TaNb3N4 (space group Pmm2) was studied in PBE, where its V/N equals 11 Å^3/atom.
PdCoSi4 (space group P4/mmm) (+0.75% biaxial strain in the (001) plane) was studied in PET-OMAD-S (machine-learned potential), where its V/N equals 14 Å^3/atom.
rhombohedral ordered AlP$_{0.2}$As$_{0.8}$ (space group R3m, rhombohedral) was studied in PET-MAD-S 1.6 (machine-learned potential), where its V/N equals 22 Å^3/atom.
trigonal Ga$_{3}$P$_{2}$As (space group P3m1, trigonal) was studied in PET-OMat-S (machine-learned potential), where its V/N equals 22 Å^3/atom.
Within Stillinger-Weber (force field), cubic ordered Cd$_{0.75}$Zn$_{0.25}$S (space group P-43m, cubic) (+1% biaxial strain in the (001) plane) is found to have a V/N of 24 Å^3/atom.
orthorhombic Ba$_{3}$HfTi$_{2}$O$_{9}$ (space group Cmmm, orthorhombic) (+1% uniaxial strain along [100]) was studied in MACE-MPA-0 (machine-learned potential), where its V/N equals 14 Å^3/atom.
As measured, NbC (Fm-3m) at ambient pressure has a volume of 11.16 Å³/atom (diffraction). hexagonal niobium carbide (space group P6$_{3}$mc, hexagonal) (at 10 GPa) was studied in PBE, where its V/N equals 12 Å^3/atom.
As measured, HfSi2 (Cmcm) has a volume of 16.23 Å³/atom (diffraction). C49 HfSi2 (space group Cmcm) was studied in PBE, where its V/N equals 16 Å^3/atom.
Within PBE+U, cubic Ni$_{5}$ZnO$_{8}$ (space group F-43m, cubic) is found to have a V/N of 10 Å^3/atom.
rhombohedral Al$_{5}$N$_{2}$PAs$_{2}$ (space group R3m, rhombohedral) (-2.4% uniaxial strain along [0001]) was studied in PBE, where its V/N equals 17 Å^3/atom.
Measurements on unstrained RuSb2 (Pnnm) find a volume of 21.05 Å³/atom (diffraction). Within PBE, marcasite-type ruthenium diantimonide (+0.75% biaxial strain in the (100) plane) is found to have a V/N of 23 Å^3/atom.
Within PBEsol, Y3Ru (space group Pnma) is found to have a V/N of 26 Å^3/atom.
monoclinic ordered In$_{0.4}$Ga$_{0.2}$Al$_{0.4}$P (space group Cm, monoclinic) was studied in GFN1-xTB (tight binding), where its V/N equals 23 Å^3/atom.
Within PBEsol, monoclinic HfWO$_{5}$ (space group Pm, monoclinic) (-2% biaxial strain in the (010) plane) is found to have a V/N of 13 Å^3/atom.
Fe2Pt3Ni3 (space group P-4m2) was studied in PET-OMat-S (machine-learned potential), where its V/N equals 13 Å^3/atom.
Within PBE, monoclinic ordered W$_{0.875}$Mo$_{0.125}$ (space group C2/m, monoclinic) is found to have a V/N of 16 Å^3/atom.